Computed values

According to DFT (r2SCAN), MnGa2 (P6/mmm) has a density ρ of 6.798 g/cc, an avg. NN distance rNN of 2.606 Å, a lattice parameter along the a axis of 4.270 Å and a mean bond length between the Ga site and its 3 nearest neighbours of 2.465 Å. At the DFT (PBEsol) level, Al4Ba (I4/mmm) shows a computed VBM–CBM gap of 0.00 eV. According to DFT (r2SCAN), AlCo3Zr2 (R-3m) has a lowest zone-centre optic mode frequency (negative when imaginary) of 83.35 1/cm. At the OFR2 level, SnIrRuTi (I-4m2) shows a computed VBM–CBM gap of 0.00 eV. At the r2SCAN+D3(BJ) level, SnBaSeO6 (P312) shows a V/N of 14.8 Å³/atom. In experiments on unstrained AlTi2N (MAX phase, P63/mmc), the band gap is 0 eV (a metal, no gap). At the MS-B86bl level, AlTi2N (P6_3/mmc) (+1% equibiaxial strain in (0001), other strain components zero) shows a computed VBM–CBM gap of 0.00 eV. According to PET-MAD-S 1.6 (machine-learned potential), BiK2LiF6 (R-3) has a V/N of 15.4 Å³/atom. According to rVV10, Au3Cr (Pm-3m) has a bulk modulus K of 124 GPa. According to r2SCAN+D3(BJ)-ATM, PdF4 (Fdd2) (+1.6% biaxial strain in the (001) plane) (remark: without LO-TO splitting) has a highest Γ-point phonon frequency of 668 1/cm. As measured, BaFCl (P4/nmm) has a volume of 23.56 Å³/atom (diffraction). According to DFT (PBEsol), matlockite-type BaFCl (P4/nmm) has a V/N of 22.5 Å³/atom. According to TM, GaTi5 (Cmmm) has a computed VBM–CBM gap of 0.00 eV. According to DFT (r2SCAN), MgCdV2O7 (C2) (remark: doubtful: two programs disagree under PBEsol) has a direction-averaged CLTE at 300 K of 5.327 ×10⁻⁶ K⁻¹.